First-principles data

With PBEsol, we obtain for SrAl2TiO6 (space group P4/mmm) (remark: doubtful) a direction-averaged hole mass m_h (harmonic mean) of 0.629 m_0.
With PBEsol, we obtain for h-scandium(III) nitride an atomic volume of 13 Å3/atom. Experiment gives ScN (Fm-3m) a volume of 11.39 Å³/atom (diffraction).
Calculations on trigonal NiMn2S2Se (space group P3m1) (+2% (11-20) biaxial strain, out-of-plane dimension fixed) with PBEsol (remark: doubtful) yield a net magnetic moment μ of 1.3 μB/atom.
With EAM (force field), we obtain for TaAl (space group P-6m2) (remark: doubtful: it relaxed to a cell whose proportions differ from the given one's by over 8%) an atomic volume of 18 Å3/atom.
Calculations on orthorhombic FeTeS (space group Pmn21) with LDA+U+SOC yield a computed VBM–CBM gap of 0.4 eV.
Calculations on orthorhombic NiCo3B2 (space group Fmm2) (+0.75% uniaxial deformation along [010]) with vdW-DF-cx yield a net magnetic moment μ of 0.4 μB/atom.
With LDA, we obtain for cubic strontium titanium oxide (space group Pm-3m) (under biaxial strain of -0.8% in the (001) plane) an atomic volume of 11 Å3/atom. In the lab, unstrained SrTiO3 (Pm-3m) shows a volume of 11.91 Å³/atom (diffraction).
With r2SCAN, we obtain for orthorhombic W3TiSi8 (space group Immm) a density of 8.427 g/cc, a mean nearest-neighbour (NN) spacing of 2.606 Å, an a-axis lattice constant of 4.541 Å, a b of 7.872 Å, a unit cell dimension c of 9.084 Å and a ⟨d_NN⟩ (Ti site, 10-fold coordination) of 2.610 Å.
Calculations on In4GaN3As2 (space group R3m) (at 20 GPa) with MACE-MPA-0 (machine-learned potential) yield an atomic volume of 16 Å3/atom.
With SevenNet-l3i5 (machine-learned potential), we obtain for indium monoarsenide (under biaxial strain of +0.75% in the (110) plane) (remark: without LO-TO splitting) a highest Γ-point phonon frequency of 197 cm-1. In the lab, unstrained InAs (F-43m) shows a highest zone-centre phonon of 215 cm⁻¹ (polycrystal, far-infrared reflectivity).
Calculations on trigonal Zn3CdS3Se (space group P3m1) with PBEsol yield a bulk modulus of 69 GPa.
With SevenNet-l3i5 (machine-learned potential), we obtain for OsFeSb3As (space group Pm) (-3% uniaxial strain along [010]) an atomic volume of 19 Å3/atom.
Calculations on BiAuH2F2 (space group R3m) with HSE06 (remark: doubtful: the step to a band edge, which was taken from another method's bands, may not hold here) yield a computed VBM–CBM gap of 0.0 eV.
Calculations on Hf4ZrTa5Si6 (space group P3) (+2.4% biaxial strain in the (0001) plane) with PBEsol yield a near-Fermi-level density of states (DOS, window half-width ≈ 0.4 eV) of 0.647 states/eV per atom, a strain energy E_s of 23.79 meV per atom and an average in-plane stress (tensile positive) of 9.054 GPa.
Calculations on rhombohedral MnCu3F6 (space group R-3) with PBE+U yield a net magnetic moment μ of 0.1 μB/atom.
With PBE, we obtain for orthorhombic Al8CuAg3 (space group C222) (under biaxial strain of +1.6% in the (001) plane) a near-Fermi-level density of states (DOS, window half-width ≈ 0.4 eV) of 0.348 states/eV per atom and an average in-plane stress (tensile positive) of 1.803 GPa.